PBEsol+D3(BJ) run on β-lutetium pyrosilicate, under biaxial strain of -3% in the (100) plane finished: cell volume per atom = 11.9 A^3/atom; vs lab value: unstrained Lu2Si2O7 (C2/m): volume = 12.51 Å³/atom (293 K, diffraction)
PET-OMat-S (machine-learned potential) run on yttrium niobate (P2/c) finished: lowest optical phonon frequency at Γ (imaginary shown as negative) = 127.8 cm⁻¹, mean phonon thermal conductivity κph at a temperature of 300 K = 5.046 W m-1 K-1, isotropic average of the lattice thermal conductivity tensor at 300 K in the absence of isotopic disorder = 5.048 W m-1 K-1
r²SCAN run on Ac4SeS3Br4 (I-42m) finished: E_form = -2.52 eV atom⁻¹
DFT-LDA run on Zn2SiO4 (I-42m), +1% uniaxial strain along [001] finished: cell volume per atom = 11.7 A^3/atom; vs lab value: unstrained Zn2SiO4 (R-3): volume = 12.46 Å³/atom (diffraction)
MACE-MPA-0 (machine-learned potential) run on Ba2PtZnSb2 (Amm2) finished: max. Γ phonon freq. (computed cell) = 165.4 cm⁻¹
GGA-PBEsol run on LaYBi2 (R-3m) finished: E_form = -1.01 eV atom⁻¹
r²SCAN run on zinc metavanadate (Amm2) finished: cell volume per atom = 14.8 A^3/atom; vs lab value: ZnV2O6 (C2): volume = 11.07 Å³/atom (diffraction)
GGA-PBEsol run on RbNaMgO2 (C2/c) finished: lowest optical phonon frequency at Γ (imaginary shown as negative) = 53.68 cm⁻¹, mean electronic dielectric constant ε∞ = 3.103, n∞ (orientational average) = 1.762